crystal	symmetry	system	experiment	method	result
IrCoTi<sub>2</sub>As<sub>2</sub>	P-4m2	-	-	DFT (PBEsol)	calculated band gap 1.00 eV
ZnPdZrMg (110)	F-43m	18.3 Å thick film	-	DFT (PBEsol)	work function 3.94 eV
digallium pentatelluride	I4/m	Ir-for-Ga substitution (Ir<sub>Ga</sub>), substituted fraction x = 1/8	-	HSE06 hybrid DFT	a 7.992 angstrom; c 7.004 angstrom; average distance from the dopant site to its 4 nearest neighbors 2.602 angstrom; relative change in volume per atom -2.120 %
Zn<sub>2</sub>Rh<sub>2</sub>Ba (100)	I4/mmm	6.7 Å thick film	-	HISS	calculated band gap 0.00 eV
Pb<sub>2</sub>TeO<sub>5</sub>	C2/m	-	Pb2TeO5 (Cc): volume 14.62 Å³/atom (diffraction)	DFT (PBEsol)	average volume per atom 17.3 Å³/atom
Al<sub>2</sub>GeTe (110)	I-42d	6.3 Å thick film	-	PBEsol+D3	calculated band gap 0.00 eV
OsLi<sub>4</sub>H<sub>6</sub>	R-3c	Ir-for-Os substitution (Ir<sub>Os</sub>), substituted fraction x = 1/4	-	WC	calculated maximum bandgap in the neighbourhood of the Fermi energy 2.267 eV; calculated highest occupied to lowest unoccupied eigenvalue gap 0.000 eV
NaBaAgSnSe4	I-4	(100) surface, 7.4 Å film	-	mBEEF	CBM depth below vacuum 3.80 eV
NiIrSe<sub>4</sub>	C2/m	2D slab, 2 layers thick	-	HSE06+D3(BJ)	work function 5.64 eV
Ca<sub>4</sub>Zn<sub>2</sub>N<sub>2</sub>BiSb	I4/mmm	-	-	PET-OMAD-S (machine-learned potential)	polycrystalline shear wave velocity 3.102 km/s; Debye temperature from elastic constants 377.7 K
ErCoGa5	P4/mmm, No. 123	-	-	r2SCAN meta-GGA	density of states within about 0.4 eV of the Fermi energy 0.651 states/eV per atom; near-E<sub>F</sub> spin polarization -57.20 %; largest atomic spin magnetic moment 2.828 μ_B
MgIrCoAl	F-43m	(110) surface, 12.6 Å film	-	DFT (PBEsol)	density of states within about 0.2 eV of the Fermi energy 0.843 states/eV per atom; near-E<sub>F</sub> spin polarization -36.03 %; largest atomic spin magnetic moment 1.088 μ_B
Pd<sub>2</sub>La<sub>8</sub>Se<sub>2</sub>S<sub>3</sub>O	C2/m	-	-	MACE-MPA-0 (machine-learned potential)	bulk modulus B 67 GPa
Mn<sub>7</sub>Zr<sub>6</sub> (10-11)	R-3m	12.5 Å thick film	-	DFT (PBEsol)	nearest-neighbor distance averaged over all atoms 2.499 angstrom; slab thickness between the outermost nuclei 12.01 angstrom; smallest interatomic separation 2.089 angstrom
CdHg4SSe4	Imm2	(010) surface, 6.5 Å film	-	DFT (PBEsol)	calculated band gap 0.64 eV
zircon-type scandium arsenate (110)	I4<sub>1</sub>/amd	4.8 Å thick film	-	HSE06 hybrid DFT	valence band maximum below the vacuum level 9.05 eV